AlN [P4₂/mnm], 12 GPa by r2SCAN meta-GGA -> volume 10.2 Å³/atom; vs observed: AlN (P63mc) at ambient pressure: volume = 10.43 Å³/atom (diffraction)
Cs₂IrClBr₅ [I4mm] by DFT (PBEsol) -> net magnetic moment 0.11 μB/atom
VInO3 [R-3] by HSE06 hybrid DFT -> formation energy -2.16 eV/atom
ordered In₀.₅Ga₀.₅O [C2/c] by r2SCAN meta-GGA -> formation energy -1.44 eV/atom
Sn₂CAs₄ [Aea2] by vdW-DF2 -> volume 32.6 Å³/atom
Ti₃C [Immm] by DFT-LDA -> formation energy -0.45 eV/atom
CsAuHgTe2 [Cmme] by HSE06 hybrid DFT -> calculated smallest direct gap 1.846 eV
CrPt2 [Immm] by r2SCAN+rVV10 (remark: not the ground state; doubtful) -> density of states within about 0.2 eV of the Fermi level 0.835 states/eV per atom, mean Fermi velocity 3.762 10⁵ m/s